DFT results

Pt3Li2B in P4332 by r2SCAN+D4 → mean atomic volume 12.9 Å^3/atom; vs experimental value: volume = 12.84 Å³/atom (diffraction)
hexagonal NbB2 by r2SCAN-L → mean atomic volume 9.3 Å^3/atom
δ-CsPbI3 in Pnma by revPBE+D3 → mean atomic volume 44.9 Å^3/atom; vs experimental value: volume = 44.39 Å³/atom (293 K, diffraction)
SnHf2C MAX phase in P63/mmc by optB86b-vdW → mean atomic volume 17.2 Å^3/atom
Bi2Ca in Cmcm by revPBE+D3 → mean atomic volume 29.2 Å^3/atom; vs experimental value: volume = 30.82 Å³/atom (diffraction)
braunite Mn7SiO12 by LDA → mean atomic volume 9.7 Å^3/atom; vs experimental value: volume = 10.38 Å³/atom (diffraction)
tetragonal TlSe by vdW-DF3-opt2 → mean atomic volume 28.4 Å^3/atom; vs experimental value: volume = 28.02 Å³/atom (diffraction)
β-K3AlF6 in I4/m by PBEsol → mean atomic volume 15.2 Å^3/atom
rock-salt LiCl in Fm-3m by r²SCAN → mean atomic volume 16.8 Å^3/atom; vs experimental value: volume = 17.00 Å³/atom (diffraction)
ZnErCsSe3 in Cmcm by HSEsol → mean atomic volume 29.0 Å^3/atom; vs experimental value: volume = 29.45 Å³/atom (153 K, diffraction)
Heusler AlZrPd2 by optB86b-vdW → mean atomic volume 16.5 Å^3/atom
zircon-type VHoO4 by vdW-DF-cx → mean atomic volume 13.1 Å^3/atom; vs experimental value: volume = 13.30 Å³/atom (diffraction)
VOCl in Pmmn by PBE0 → mean atomic volume 18.5 Å^3/atom; vs experimental value: volume = 16.44 Å³/atom (diffraction)
AlFe3 in Fm-3m by optB86b-vdW → mean atomic volume 11.6 Å^3/atom
chalcocyanite (CuSO4) by LAK → mean atomic volume 11.5 Å^3/atom; vs experimental value: volume = 11.30 Å³/atom (diffraction)
H3PO4 in P21/c by SCAN → mean atomic volume 9.8 Å^3/atom; vs experimental value: volume = 9.12 Å³/atom (295 K, diffraction)